{"formula": "Ce2Se2BrCl", "sg": "P-4m2", "case": "+2% uniaxial strain along [001]", "xc": "PBEsol+SOC", "N(E) within ~0.2 eV of E_F [states/eV per atom]": 2.759, "largest on-site spin moment [μB]": 0.872, "highest atom-resolved orbital moment m_L in absolute value [μB]": 1.067}
{"formula": "Pt3Ag2IrMo2", "sg": "Pmm2", "xc": "HSE", "volume per atom [Å3/atom]": 15}
{"formula": "D019 GaFe3", "sg": "P63/mmc", "case": "120° spin structure", "xc": "GGA-PBEsol", "average nearest-neighbor distance [Å]": 2.471}
{"formula": "In3Rh4Sc", "sg": "Pmmm", "xc": "WC", "N(E) within ~0.2 eV of E_F [states/eV per atom]": 0.297}
{"formula": "AlS", "sg": "P63/mmc", "xc": "HSE06+BSE", "electron–hole binding energy of the lowest direct excitonic state [eV]": 0.404, "energy of the lowest optically active exciton [eV]": 2.829, "n(589 nm) with excitonic effects": 2.777}
{"formula": "Cu2LuYSi2", "sg": "P-6m2", "case": "with the lattice vectors of LuScCu2Si2", "xc": "GGA-PBEsol", "N(E) within ~0.4 eV of E_F [states/eV per atom]": 0.390}
{"formula": "AgInGa5", "sg": "P4/mmm", "case": "+2.4% biaxial strain in the (110) plane", "xc": "r²SCAN", "volume per atom [Å3/atom]": 20}
{"formula": "C11H7N", "sg": "P21", "case": "at 1.5 GPa", "lab value": "C11H7N (P21) at ambient pressure: volume = 10.20 Å³/atom (100 K, diffraction)", "xc": "r2SCAN+D3(BJ)-ATM", "volume per atom [Å3/atom]": 9}
{"formula": "SrCaLa2CoTe2O12", "sg": "R3", "xc": "r2SCAN+rVV10", "calculated bandgap [eV]": 1.6}
{"formula": "MoW2ZrSe3S5", "sg": "Pm", "case": "uniaxial ε_[100] = +1%, ε_⊥ = 0", "xc": "HSE06+D3(BJ)", "calculated bandgap [eV]": 0.0}
{"formula": "WRu3CoSi5", "sg": "P4mm", "case": "+2.4% biaxial strain in the (001) plane", "xc": "HSE", "volume per atom [Å3/atom]": 13}
{"formula": "Al4Ga2N3P3", "sg": "P3m1", "xc": "vdW-DF", "E_form [eV per atom]": -0.7}
{"formula": "Cs2Lu2Bi2S", "sg": "I4/mmm", "case": "+0.8% uniaxial strain along [100]", "xc": "BLYP", "N(E) within ~0.2 eV of E_F [states/eV per atom]": 0.281}
{"formula": "SnC9Si2", "sg": "P-4m2", "case": "uniaxial ε_[110] = +3.6%, ε_⊥ = 0", "xc": "GGA-PBEsol", "N(E) within ~0.4 eV of E_F [states/eV per atom]": 0.061, "energy difference ΔE with respect to the unstrained lattice [meV/atom]": 14.45, "σ_uniaxial (tensile > 0) [GPa]": 15.25}
{"formula": "Pb2Cs2STe2", "sg": "C2/m", "xc": "r²SCAN", "directionally averaged hole effective mass (harmonic mean) [mₑ]": 1.186}
{"formula": "Mn6B2Si", "sg": "Immm", "xc": "v2-sregTM", "N(E) within ~0.4 eV of E_F [states/eV per atom]": 1.077}